First-principles data

* Mo2S3Se (P3m1, no. 156): GW (G0W0@LDA) (remark: doubtful) calculated E_g 1.2 eV [measured: Mo2S3Se (alloy, P63/mmc): optical gap = 1.79 eV (1 layer, photoluminescence)]
* Cu7Zn (P2/m, no. 10): WC calculated E_g 0.0 eV
* TaTeSe, isolated sheet, lattice fixed to that of MoTeSe: hybrid DFT (HSE06) calculated E_g 0.0 eV
* Zn2GeSiN4 (P21, no. 4): HSE06@PBE calculated E_g 4.2 eV
* VBrCl (Cm, no. 8), under uniaxial strain of +1% in the [100] direction: hybrid DFT (HSE06) (remark: doubtful: the k-points may have missed a band edge, or a crossing of bands) calculated E_g 4.0 eV
* TiMo2C3 (P-6m2): DFT (PBEsol) calculated E_g 0.0 eV
* TiReSi (P-62m, no. 189), [0001] axis strained by +3%, remaining dimensions unchanged: optB88-vdW calculated E_g 0.0 eV
* SnSiGe2 (P-4m2, no. 115), (001) plane strained biaxially by +1%: PBE0 calculated E_g 1.0 eV
* HgZnSSe (P3m1, no. 156): HSE06@PBE calculated E_g 1.2 eV
* Na2PtH6 (Fm-3m, no. 225), (001) plane strained biaxially by +1%: GW (G0W0@PBE) calculated E_g 5.8 eV
* CdZnIn4O8 (F-43m, no. 216), at 20 GPa: WC calculated E_g 1.5 eV
* SbAl2BN4 (Cm, no. 8), at 5 GPa: DFT (PBEsol) calculated E_g 0.0 eV
* Ca3SiSe (Imma, no. 74), (001) plane strained biaxially by -1%: DFT (r2SCAN) calculated E_g 0.7 eV
* InAl5As6 (P3m1, no. 156): GW (G0W0@PBE) calculated E_g 1.5 eV
* Cs2TiGe3O9 (P63/m, no. 176), (0001) plane strained biaxially by -0.75%: DFT (PBE) calculated E_g 3.0 eV
* Sn2SSe3 (C2): HSE06+D3(BJ) calculated E_g 2.1 eV